Compound, Symmetry, System, Theory, Remark, Result, experimental value
Cs3Sb7, P21/m, -, r2SCAN meta-GGA, -, net magnetization 0.00 Bohr magnetons per atom, -
Ga2Ge4Mn6Nb, No. 191, -, r2SCAN meta-GGA, -, formation energy from the elements -0.17 eV per atom, -
LiMoO2, No. 216, -, HSEsol, -, volume 8.7 Å3/atom, -
Al2O8PV, No. 152, -, r2SCAN+U, -, incompressibility 21 GPa, -
H12Li4Ni3, No. 229, -, r2SCAN meta-GGA, -, ρ 2.73 g/cm³; signed distance to the hull of all other phases (positive above) 17 meV per atom; cohesive energy of the solid 2.80 eV per atom; N(E_F) 0.09 per eV per atom, -
Ba2Hf2O7Sr, No. 139, -, PBE0, -, volume 15.5 Å3/atom, -
wurtzite lithium iodide, -, -, HSE06 hybrid DFT, -, calculated E_g (direct) 5.40 eV; ρ 3.37 g/cm³; signed distance to the hull of all other phases (positive above) -936 meV per atom, "LiI (B1, Fm-3m): density 4.06 g/cm³; LiI (P63mc): optical gap 6.12 eV (film, exciton spectrum)"
Cu2GdNiO6, No. 2, -, r2SCAN meta-GGA, -, formation energy from the elements -1.39 eV per atom, -
B82-Zr2Al, P63/mmc, -, r2SCAN meta-GGA, -, volume 20.6 Å3/atom, -
Ca2O12Zr5, No. 1, -, GGA-PBE, -, ρ 4.93 g/cm³; cohesive energy of the solid 7.15 eV per atom, -
LiBiO2, Ibam, -, r2SCAN+D3, -, calculated band-gap energy 2.60 eV, -
Fe8Ga4Th, No. 139, -, r2SCAN meta-GGA, -, net magnetization 1.51 Bohr magnetons per atom, -
Ni7O8, No. 10, -, r2SCAN+U, -, formation energy from the elements -1.09 eV per atom, -
Cl2CsO2V, No. 62, -, r2SCAN meta-GGA, -, formation energy from the elements -2.17 eV per atom, -
AsGaRu4Ti2, No. 123, -, r2SCAN meta-GGA, -, ρ 9.70 g/cm³; cohesive energy of the solid 5.75 eV per atom; N(E_F) 0.01 per eV per atom, -
AlNaNi2O6, No. 12, -, HSE06 hybrid DFT, -, calculated E_g (direct) 2.89 eV, -
CsNi2Te2, No. 139, -, GGA-PBE, -, formation energy from the elements -0.39 eV per atom, -
Ba2IrLiO6, No. 225, -, r2SCAN meta-GGA, -, volume 13.3 Å3/atom, -
Ni2Te, No. 129, -, r2SCAN+rVV10, -, incompressibility 136 GPa, -
Au7La2Sb3, No. 155, -, GGA-PBE, -, volume 23.6 Å3/atom, -
CaCu2S2, No. 164, -, DD-r2SCANH with spin-orbit coupling, -, calculated band-gap energy 2.59 eV, -
Ag2AuI3, Cmc21, -, r2SCAN+rVV10, -, volume 32.3 Å3/atom, -
tetragonal Na3PS4, P-421c, -, HSE06 hybrid DFT, -, calculated E_g (direct) 3.38 eV, "band gap 4.05 eV (powder, UV-vis diffuse reflectance)"
calcium gallate (CaGa2O4), No. 227, -, r2SCAN+U, -, ρ 4.93 g/cm³, -
BiCs2F6Rb, No. 225, -, r2SCAN meta-GGA, -, formation energy from the elements -2.82 eV per atom, -
GdPt6Ta, No. 225, -, r2SCAN meta-GGA, the magnetic order is undecided, maximum local magnetic moment 6.99 Bohr magnetons; saturation magnetisation μ_0M_s 0.62 T; magnitude of the spin polarization at the Fermi level 1 %; energy of the lowest non-ferromagnetic order relative to the ferromagnetic state 3 meV per magnetic atom, -
Br5Cs2La, No. 62, -, HSEsol, -, calculated E_g (direct) 5.43 eV; ρ 4.41 g/cm³; signed distance to the hull of all other phases (positive above) -20 meV per atom, -
F3RbSn, No. 186, -, r2SCAN meta-GGA, -, formation energy from the elements -2.61 eV per atom, -
Ca(BH4)2, C2, -, DD-r2SCANH, -, calculated band-gap energy 8.37 eV, -
manganese(II) bromide (MnBr2), No. 164, -, r2SCAN+U+rVV10, -, volume 26.9 Å3/atom, -
AlLa2O6V, No. 14, -, r2SCAN meta-GGA, -, calculated band-gap energy 0.60 eV, -
C14 Laves phase LuOs2, -, NSP calculation, r2SCAN meta-GGA, -, ρ 17.79 g/cm³; cohesive energy of the solid 7.26 eV per atom; N(E_F) 0.988 per eV per atom, -